First-principles data

At the SevenNet-0+D3(BJ) (machine-learned potential) level, Zn3Mg4O7 (#139) shows a formation enthalpy of -2.24 eV per atom. According to HSE06, Cu2MgSiTe4 (#31) has a formation enthalpy of -0.41 eV per atom. At the MACE-MPA-0 (machine-learned potential) level, tetragonal YOCl shows a formation enthalpy of -3.20 eV per atom. As measured, YOCl (P4/nmm) has a formation enthalpy of -1005 kJ/mol (powder, 298 K, solution calorimetry in 4 N HCl). According to TM, Ga2AuCuSc2 (#26) (remark: doubtful: it includes the strain energy of another functional's geometry) has a formation enthalpy of -0.63 eV per atom. At the SCAN+rVV10 level, Ga4InAlTe3S3 (#8) shows a formation enthalpy of -0.55 eV per atom. At the TM level, In5AlRb4 (#107) (remark: doubtful: it includes the strain energy of another functional's geometry) shows a formation enthalpy of -0.05 eV per atom. According to LDA, InBaAs (#62) (remark: doubtful: it includes the strain energy of another functional's geometry) has a formation enthalpy of -0.84 eV per atom. At the N12 level, PdNiLa4N4 (#65) shows a formation enthalpy of -1.03 eV per atom. At the r2SCAN+D3(BJ)-ATM level, MoWS3Se (#26) shows a formation enthalpy of -0.94 eV per atom. According to r2SCAN, LiAgMn2TiSe6 (P312) has a formation enthalpy of -0.91 eV per atom. According to r2SCAN+SOC, Pt5Y4Ca (#123) (remark: doubtful: it includes the strain energy of another functional's geometry) has a formation enthalpy of -1.19 eV per atom. At the r2SCAN level, Na2HgSe2 (I4/mmm) shows a formation enthalpy of -0.87 eV per atom. According to PBEsol, Ni13Ti3 (#187) has a formation enthalpy of -0.35 eV per atom. According to LDA, CoRh2Ru (#123) (remark: doubtful: it includes the strain energy of another functional's geometry) has a formation enthalpy of 0.07 eV per atom. At the r2SCAN level, NbTaN2 (#156) shows a formation enthalpy of -1.28 eV per atom. According to PET-OMat-S (machine-learned potential), Cu4Ni2Pt (#160) has a formation enthalpy of 0.00 eV per atom.